rhombohedral SnPdTe₂ (R3̄m) by HSE06 => lowest optical phonon at the zone centre (negative if imaginary) 76.00 cm⁻¹
D019 SnNi₃ by PBEsol => resistivity at 300 K 10.8 μΩ cm [lab value: resistivity 6.5 μΩ cm (single crystal, 300 K, resistivity with current along c)]
orthorhombic HfSi₃CGe₃ (Pmm2) by MACE-MPA-0 (machine-learned potential) => shear modulus (Hill average) 21.03 GPa, Young's modulus (Hill average) 58.23 GPa, Poisson's ratio (Hill average) 0.384, longitudinal speed of sound in a polycrystal 4.634 km/s, transverse speed of sound in a polycrystal 2.010 km/s, elastic Debye temperature 250.5 K
rhombohedral AlBP₂ (R3m), at a pressure of 3 GPa by r2SCAN => calculated band gap 0.74 eV